Simulation summary

formula & symmetry & case & lab value & method & computed smallest direct gap [eV] \\
\hline
SiP (silicon phosphide) & R-3m & -1% biaxial strain in the (0001) plane & unstrained SiP (Cmc21): band gap = 1.71 eV & sX-LDA & 2.400 \\
Ga3AlN3As & R3m & on the lattice of Ga3AlN3P & - & hybrid DFT (HSE06) & 0.402 \\